At the PBE+rVV10L level, the (001) surface of beta-SbO2 (C2/c) (11.8 Å film) shows a calculated band-gap energy of 0.00 eV. When bulk SbO2 (phase not stated) is measured, the optical gap is 2.95 eV (UV spectroscopy).
At the rev-vdW-DF2 level, magnesia (MgO) shows a calculated band-gap energy of 4.38 eV. Experiment gives MgO (Fm-3m) a band gap of 8.0 eV (NaCl type).
According to DFT (PBEsol), Pb2TeS (R-3m) has a calculated band-gap energy of 0.41 eV.
At the PBE0@PBE level, SnGeO4 (Cmmm) shows a calculated band-gap energy of 3.07 eV.
According to DFT (PBEsol), the (11-20) surface of Cd3Zn2S3Se2 (R3m) (4.0 Å film) has a calculated band-gap energy of 2.20 eV.
According to HSE06@PBE, Ga2AlP3 (Cc) has a calculated band-gap energy of 2.29 eV.
At the r2SCAN+D3(BJ) level, a nanosheet of tetragonal cuprous iodide (5 layers) shows a calculated band-gap energy of 2.16 eV. When bulk CuI (F-43m) is measured, the band gap is 3.1 eV (approximate value).
At the r2SCAN meta-GGA level, HfTiMo2C4 (010) (C2/m) (7.8 Å film) shows a calculated band-gap energy of 0.00 eV.
At the DFT-LDA level, a (110)-oriented slab of cadmium(II) telluride (CdTe) (about 9 Å thick, with S for the outermost Te) shows a calculated band-gap energy of 1.08 eV.
According to HSE06 hybrid DFT, GeSi3 (R3m) has a calculated band-gap energy of 1.09 eV.
According to HSE06 hybrid DFT, rhombohedral aluminium carbide (11-20) (5.0 Å film) has a calculated band-gap energy of 0.89 eV. Measurements on bulk Al4C3 (R-3m) find a band gap of 3.0 eV (approximate value).
According to DFT (PBE), the (010) surface of InGa2P3 (Imm2) (11.8 Å film) has a calculated band-gap energy of 0.93 eV.
According to PBE0, HfZrTi2O8 (Imm2) has a calculated band-gap energy of 4.60 eV.
At the HSE06 hybrid DFT level, GeBi2Te4 (R-3m) shows a calculated band-gap energy of 0.89 eV. In the lab, it shows a band gap of 0.2 eV (0 K).
According to GW (G0W0@PBE), Sr2TiSnO6 (Fm-3m) has a calculated band-gap energy of 4.83 eV.
At the r2SCAN meta-GGA level, lanthanum monosilicide (LaSi) (Cmcm) shows a calculated band-gap energy of 0.00 eV. Experiment gives LaSi (Pnma) a band gap of 0 eV (metallic, no gap).
At the PBE0@PBE level, orthorhombic germanium monoselenide shows a calculated band-gap energy of 1.73 eV. Measurements on GeSe (Pnma) find a band gap of 1.0 eV (single crystal, optical absorption).
According to DFT (PBE), TiSiC2 (11-20) (P3m1) (8.0 Å film) has a calculated band-gap energy of 0.79 eV.
According to HSE06@PBE, GeSn2Si3N8 (Pm) has a calculated band-gap energy of 3.39 eV.
According to PBE0@PBE, zinc-blende SiGe (110) (4.0 Å film, hydrogen-capped) has a calculated band-gap energy of 3.61 eV. As measured, Si0.5Ge0.5 (alloy, amorphous) has an optical gap of 1.45 eV (film, hydrogenated a-Si,Ge:H, about 50 at.% Ge, glow discharge, Tauc plot).
According to DFT (PBE), the (100) surface of RuSe2 (Pnnm) (12.3 Å film) has a calculated band-gap energy of 0.00 eV. In the lab, bulk RuSe2 (Pa-3) shows a band gap of 0.9 eV.
According to DFT (PBEsol), GeSiCSn (11-20) (P3m1) (7.4 Å film) has a calculated band-gap energy of 0.27 eV.
At the PBE0 level, PbCaTi2O6 (I-42m) shows a calculated band-gap energy of 3.78 eV.
According to DFT (PBEsol), Co4SiV (Pmc21) has a calculated band-gap energy of 0.00 eV.
According to DFT (PBE), a (010) film of CoMnP2 (about 10 Å thick (on the ordered crystal's own axes)) (remark: doubtful) has a calculated band-gap energy of 0.00 eV.
At the WC level, γ′-Ni3Ga (111) (6.1 Å film) shows a calculated band-gap energy of 0.00 eV. When bulk Ni3Ga (Cu3Au type, Pm-3m) is measured, the band gap is 0 eV (a metal, no gap).
According to HSEsol, a (100) film of Ba2SnPbO6 (about 9 Å thick, with S for the outermost O) has a calculated band-gap energy of 1.00 eV.
According to HSE06@PBE, CsRb3Na2O6 (Pmm2) has a calculated band-gap energy of 2.47 eV.
According to HSE06 hybrid DFT, the (001) surface plane of titanium orthosilicate (TiSiO4) (P21) (4.8 Å film) has a calculated band-gap energy of 2.21 eV.
According to r2SCAN+rVV10, Pt3SeS5 (R3) has a calculated band-gap energy of 0.00 eV.
According to DFT-LDA, a nanosheet of boron nitride (BN) (P-6m2) (2 layers) has a calculated band-gap energy of 4.32 eV. In the lab, BN (P-6m2) shows an optical gap of 6.15 eV (nanostructure, 1 layer, 4 K, deep-UV reflectance contrast).
According to HSE06@PBE, beta-gallia has a calculated band-gap energy of 3.99 eV. Measurements on it find a band gap of 4.6 eV (β).